Simulation summary

1. hexagonal Na2Be2AsSb (space group P-6m2): PET-MAD-S 1.6 (machine-learned potential) elastic constant C44 15.54 GPa, Poisson's ratio (Voigt–Reuss–Hill average) 0.196, longitudinal acoustic velocity (polycrystalline average) 4.728 km/s, transverse acoustic velocity vT in polycrystalline form 2.908 km/s, θD^el 346.6 K
2. tetragonal ZnAl7 (space group P4/mmm): PET-OMAD-S (machine-learned potential) elastic constant C44 37.29 GPa
3. tetragonal Li2PbIn (space group P4/mmm): PET-OMAD-S (machine-learned potential) elastic constant C44 23.13 GPa, Poisson's ratio (Voigt–Reuss–Hill average) 0.289, longitudinal acoustic velocity (polycrystalline average) 2.828 km/s, transverse acoustic velocity vT in polycrystalline form 1.539 km/s, θD^el 187.7 K
4. Lu2GaScS6 (space group P-6m2): MACE-MPA-0 (machine-learned potential) elastic constant C44 31.97 GPa, Poisson's ratio (Voigt–Reuss–Hill average) 0.366, longitudinal acoustic velocity (polycrystalline average) 4.734 km/s, transverse acoustic velocity vT in polycrystalline form 2.175 km/s, θD^el 257.3 K
5. tetragonal Mg2ZrTiO6 (space group P4/mmm): rigid-ion Morse (force field) elastic constant C44 72.19 GPa
6. hexagonal ordered AlSe0.75S0.25 (space group P-6m2): PET-MAD-S 1.6+D3(BJ) (machine-learned potential) elastic constant C44 7.48 GPa, Poisson's ratio (Voigt–Reuss–Hill average) 0.258
7. tetragonal PtCu3As2 (space group P-4m2): MACE-MPA-0 (machine-learned potential) elastic constant C44 1.99 GPa, Poisson's ratio (Voigt–Reuss–Hill average) 0.456
8. tetragonal KMgSb (space group P4/nmm): PET-OMat-S (machine-learned potential) elastic constant C44 10.99 GPa, Poisson's ratio (Voigt–Reuss–Hill average) 0.237, longitudinal acoustic velocity (polycrystalline average) 3.590 km/s, transverse acoustic velocity vT in polycrystalline form 2.107 km/s, θD^el 217.7 K
9. rhombohedral ordered MnSe0.5Te0.5 (space group R3m): MACE-MPA-0 (machine-learned potential) (remark: not the ground state) elastic constant C44 11.33 GPa, Poisson's ratio (Voigt–Reuss–Hill average) 0.336, longitudinal acoustic velocity (polycrystalline average) 3.572 km/s, transverse acoustic velocity vT in polycrystalline form 1.778 km/s, θD^el 192.2 K
10. trigonal PtNiAl3 (space group P3m1): MACE-MPA-0 (machine-learned potential) elastic constant C44 79.65 GPa
11. rhombohedral Ti3WCo8 (space group R3m): EAM (force field) elastic constant C44 65.35 GPa, Poisson's ratio (Voigt–Reuss–Hill average) 0.320, longitudinal acoustic velocity (polycrystalline average) 5.642 km/s, transverse acoustic velocity vT in polycrystalline form 2.902 km/s, θD^el 411.3 K
12. rhombohedral CdZnGe2O6 (space group R3): MACE-MPA-0 (machine-learned potential) elastic constant C44 18.57 GPa, Poisson's ratio (Voigt–Reuss–Hill average) 0.308, longitudinal acoustic velocity (polycrystalline average) 4.969 km/s, transverse acoustic velocity vT in polycrystalline form 2.619 km/s, θD^el 390.4 K
13. rock-salt TiN (space group Fm-3m): WC elastic constant C44 169.2 GPa, Poisson's ratio (Voigt–Reuss–Hill average) 0.226, longitudinal acoustic velocity (polycrystalline average) 10.11 km/s, transverse acoustic velocity vT in polycrystalline form 6.020 km/s, θD^el 939.9 K; vs experiment: C44 = 163 GPa (cubic), Poisson's ratio = 0.222 (ceramic, hot isostatically pressed at 180 MPa, about 99.3% dense, vibrating discs), longitudinal speed of sound = 9.4 km/s (Brillouin scattering), transverse speed of sound = 5.72 km/s (Brillouin scattering), Debye temperature = 650 K
14. rhombohedral perovskite LaAlO3: PET-OMat-S (machine-learned potential) elastic constant C44 107.7 GPa, Poisson's ratio (Voigt–Reuss–Hill average) 0.237, longitudinal acoustic velocity (polycrystalline average) 7.239 km/s, transverse acoustic velocity vT in polycrystalline form 4.250 km/s, θD^el 628.0 K; vs experiment: C44 = 121 GPa (Brillouin scattering and ultrasound)
15. trigonal NaAgF2 (space group P3m1): PET-MAD-S 1.6 (machine-learned potential) elastic constant C44 5.37 GPa, Poisson's ratio (Voigt–Reuss–Hill average) 0.419, longitudinal acoustic velocity (polycrystalline average) 3.717 km/s, transverse acoustic velocity vT in polycrystalline form 1.389 km/s, θD^el 197.7 K
16. tetragonal Fe2RhPd (space group P4/mmm): MACE-MPA-0 (machine-learned potential) (remark: not the ground state) elastic constant C44 95.64 GPa, Poisson's ratio (Voigt–Reuss–Hill average) 0.320, longitudinal acoustic velocity (polycrystalline average) 5.090 km/s, transverse acoustic velocity vT in polycrystalline form 2.618 km/s, θD^el 363.7 K